Computed values

Crystal  Symmetry  Case  measured  Functional  Remark  Result
Sc2 Se1 Te2  No. 166  -  -  rev-vdW-DF2  -  mean atomic volume 26.9 Å3/atom
Al1 Cu2 In1 O4  No. 164  +1.2% uniaxial strain along [1-100]  -  MACE-MPA-0+D3(BJ) (machine-learned potential)  without LO-TO splitting  highest Γ-point phonon frequency 731 cm^-1
Au2 Hf1  No. 139  -  -  PET-OMat-S (machine-learned potential)  -  mean atomic volume 18.7 Å3/atom
Li2SrNb2O7  I4/mmm  +1.5% biaxial strain in the (001) plane  -  GGA-PBEsol  -  calculated bandgap 1.56 eV
Ga4 In1 P5  No. 44  +1.5% uniaxial strain along [100]  -  PBE0@PBE  -  calculated bandgap 2.56 eV
Cr1 O6 W1  No. 123  -  -  GGA-PBEsol  -  mean atomic volume 12.8 Å3/atom
Hf3Nb2O10  I4/mmm  -  -  MACE-MPA-0 (machine-learned potential)  -  C$_{44}$ 50.05 GPa; Poisson's ratio (Voigt–Reuss–Hill average) 0.340; longitudinal acoustic velocity (polycrystalline average) 6.639 km s⁻¹; transverse sound velocity v$_{t}$ of the polycrystalline aggregate 3.271 km s⁻¹; Debye temperature Θ$_{D}$ from the average sound velocity 494.7 K
HfSSe  -  sheet  -  MS2  doubtful: the k-points may have missed a band edge, or a crossing of bands  conduction-band effective mass 1.02 m_e
Ge11 Pb5  No. 156  +1% biaxial strain in the (0001) plane  -  GGA-PBEsol  -  total energy per atom referenced to zero strain 1.744 meV per atom; avg. in-plane stress (+ = tension) 0.948 GPa
Ga1 In1 O6 Sc2  No. 164  -0.75% uniaxial strain along [0001]  -  GGA-PBE  -  calculated minimum direct band gap 1.983 eV
Ag3Sb  Pmm2  +2% biaxial strain in the (100) plane  -  GGA-PBE  doubtful  mean magnitude of the group velocity on the Fermi surface 8.086 10⁵ m/s; total energy per atom referenced to zero strain 4.934 meV per atom
wurtzite ZnS  No. 186  -  C33 140 GPa (single crystal, ultrasonic), C44 29 GPa (single crystal, ultrasonic)  GGA-PBEsol  -  C$_{33}$ 149.2 GPa; C$_{44}$ 28.24 GPa
Br2 Sn1  No. 62  on the lattice of SnCl2  -  r2SCAN+rVV10  -  calculated minimum direct band gap 2.882 eV
B1 Fe1 Ni1  No. 46  +1.2% biaxial strain in the (001) plane  -  LDA (VWN)  -  calculated bandgap 0.00 eV
Pd1 Pt1 Si2  No. 31  -  -  r²SCAN  -  D(E) averaged from about 0.2 eV below to about 0.2 eV above E$_{F}$ 0.249 states/eV per atom
orthorhombic MgSiN$_{2}$  -  +2% biaxial strain in the (010) plane  -  GGA-PBEsol  -  distance from Mg to its farthest first-shell neighbor 2.148 Å; perpendicular strain ε$_{⊥}$ along the (010) normal -1.614 %
Ga3 Li1  No. 221  on the lattice of LuGa3  -  r²SCAN  -  D(E) averaged from about 0.2 eV below to about 0.2 eV above E$_{F}$ 0.374 states/eV per atom; G$_{Hill}$ 14.15 GPa; E$_{VRH}$ 37.02 GPa; C$_{11}$ 61.03 GPa; C$_{12}$ 17.68 GPa; C$_{44}$ 10.57 GPa
Zn4WO7  F-43m  -  -  GGA-PBE  -  reciprocal of the direction-averaged inverse hole effective mass 1.984 m_e
Al1 As3 Sr3  No. 64  -4.5% uniaxial strain along [100], other dimensions held  -  r²SCAN  -  calculated bandgap 1.28 eV
cubic GaAs  -  -  band gap 1.43 eV (sphalerite, at Γ)  GW (G0W0@PBE)  -  calculated bandgap 0.99 eV
TiPtSi  F-43m  -2.4% biaxial strain in the (001) plane, other dimensions held  -  PBE0  -  calculated minimum direct band gap 3.326 eV
CuCo7  P4/mmm  -  -  DFT-LDA  -  net magnetization 1.38 Bohr magnetons per atom
LiFeSi2O6  C2/c  -  -  PBE+U  -  heat of formation -2.77 eV atom⁻¹
Cd2 In1 N1  No. 63  -  -  PET-MAD-S 1.6 (machine-learned potential)  doubtful: it relaxed to a cell whose proportions differ from the given one's by over 8%; without LO-TO splitting  highest Γ-point phonon frequency 463 cm^-1